Simulation summary

In experiments on GeSe (orthorhombic (GeS-type, Pnma)), the ionisation energy is 5.47 eV (photoemission). Within HSE06@PBE, a 2D slab of alpha-GeSe (space group Pnma, no. 62) (2 layers thick) is found to have an ionization potential of 4.81 eV. Within PBE+D3(BJ), a sheet of ZnGa2S4 (space group R-3m) (2 layers) is found to have an ionization potential of 5.26 eV. The (11-20) surface plane of trigonal In2NAs (space group P3m1, no. 156) (3.9 Å thick layer) was studied in revPBE, where its ionization potential equals 4.87 eV. Within PBE+D3(BJ), the (110) surface plane of rock-salt LiCl (space group Fm-3m, no. 225) (7.2 Å thick layer) is found to have an ionization potential of 6.79 eV. Within PBE+U, the (010) surface plane of monoclinic CrF2 (space group P21/c, no. 14) (11.6 Å thick layer) is found to have an ionization potential of 5.38 eV. The (010) surface plane of monoclinic ordered SnS0.5Te0.5 (space group Cm, no. 8) (6.4 Å thick layer) was studied in DFT-LDA, where its ionization potential equals 4.43 eV. Within rev-vdW-DF2, a sheet of WMoSe4 (space group Pmmn) (2 layers) is found to have an ionization potential of 5.30 eV. Within optB88-vdW, the (110) surface of MgCdTe2 (space group I-42d) (4.6 Å film) is found to have an ionization potential of 5.77 eV. Within HSE06@PBE, the (11-20) surface plane of rhombohedral CdGeO3 (space group R-3c, no. 167) (10.6 Å thick layer) (remark: doubtful: the cells may differ in a second way, such as a distortion that only some of them made, so their differences needn't come from the stated change) is found to have an ionization potential of 7.41 eV. Within GGA-PBEsol, the (110) surface plane of tetragonal ordered CdS0.5Se0.5 (space group P4/mmm, no. 123) (11.1 Å thick layer) is found to have an ionization potential of 5.25 eV. Within SCAN, the (100) surface of In3As2Sb (space group I-4m2) (6.6 Å film) is found to have an ionization potential of 4.82 eV. The (100) surface plane of orthorhombic ordered GaSe0.5S0.5 (space group Pmn21, no. 31) (9.3 Å thick layer) was studied in LAK, where its ionization potential equals 5.47 eV. Within DFT-LDA, a 2D slab of rhombohedral Sc2SeTe2 (space group R3m, no. 160) (layer count 1) (remark: doubtful) is found to have an ionization potential of 5.49 eV. Within GGA-PBEsol, the (11-20) surface plane of trigonal ordered InP0.5Sb0.5 (space group P3m1, no. 156) (6.6 Å thick layer) is found to have an ionization potential of 5.04 eV. The (11-20) surface of InAlSb2 (space group R3m) (6.7 Å film) was studied in MS2, where its ionization potential equals 4.91 eV. A (0001) film of Si3N4 (about 7 Å thick, with Sb for the outermost N) was studied in GGA-PBE, where its ionization potential equals 5.21 eV.